1. AlIn2P2Sb (Cm, monoclinic): r2SCAN lowest optical phonon at the zone centre (negative if imaginary) 54.66 cm⁻¹, mean lattice thermal conductivity at 300 K 16.41 W/(m K), mean lattice thermal conductivity at 300 K with a single isotope of each element 16.52 W/(m K)
2. Al2PtMo (P4/mmm, tetragonal): PBEsol (remark: doubtful: differences from other cells or methods may come from unequal k-meshes, smearings or other settings) shear modulus (Hill average) 67.08 GPa, Young's modulus (Hill average) 180.5 GPa, elastic constant C11 281.0 GPa, elastic constant C12 134.9 GPa, elastic constant C13 180.9 GPa, elastic constant C33 204.0 GPa
3. Al2ZnSe4 (P-42m, tetragonal): HSE06 (remark: doubtful: the differences between the cells may be largely numerical noise or rounding) volume 24.1 Å³/atom [measured: Al2ZnSe4 (I-4): volume 23.58 Å³/atom (diffraction)]
4. Mo2Ru3Ni (P-6m2), +4.5% shear strain between [11-20] and [1-100]: HSE06 magnetic moment 0.17 μB/atom
5. SnAlAgTeS3 (P1, triclinic): MACE-MPA-0+D3(BJ) (machine-learned potential) bulk modulus 34 GPa
6. YInO3 (Pnma), +2.25% shear strain between [001] and [010]: r2SCAN (remark: without LO-TO splitting) highest zone-center phonon 630 cm-1 [measured: unstrained YInO3 (P63cm): highest zone-centre phonon 611 cm⁻¹ (powder, 295 K, Raman)]
7. CdZnO2 (P4/mmm, tetragonal), +2.4% [001] uniaxial strain: vdW-DF2 lowest optical phonon at the zone centre (negative if imaginary) -158.0 cm⁻¹
8. AuKCl2 (P63/mmc, hexagonal): PBEsol (remark: without LO-TO splitting) highest zone-center phonon 361 cm-1
9. CdS (R3m, rhombohedral): PBEsol (remark: without LO-TO splitting) highest zone-center phonon 295 cm-1 [measured: CdS (F-43m): highest zone-centre phonon 246 cm⁻¹ (film, 4.1 nm, 100 K, in situ resonant Raman)]
10. In5Zn (C2/m): PBEsol formation energy 0.07 eV/atom
11. ZnTi2Ge3 (Amm2, orthorhombic): HSE12s density of states within about 0.2 eV of the Fermi level 0.371 states/eV per atom
12. Cu2AuLa3 (P4/mmm, tetragonal): PET-OMAD-S (machine-learned potential) shear modulus (Hill average) 13.27 GPa, Young's modulus (Hill average) 37.27 GPa, elastic constant C11 78.55 GPa, elastic constant C12 58.68 GPa, elastic constant C13 58.80 GPa, elastic constant C33 75.21 GPa
13. Pd3Na2O4 (Immm, orthorhombic), +1% [001] uniaxial strain: PBEsol volume 12.2 Å³/atom
14. Cu2In (C2/c), +2.4% biaxial strain in the (010) plane, other dimensions held: CHGNet 0.3.0 (machine-learned potential) energy relative to the unstrained cell 8.950 meV/atom, mean in-plane stress, positive in tension 3.728 GPa
15. NiAs-type AlAs (P63/mmc, hexagonal): SCAN volume 18.0 Å³/atom [measured: AlAs (F-43m): volume 22.67 Å³/atom (diffraction)]
16. Cd3SnTe4 (I-42m, tetragonal): r2SCAN formation energy -0.38 eV/atom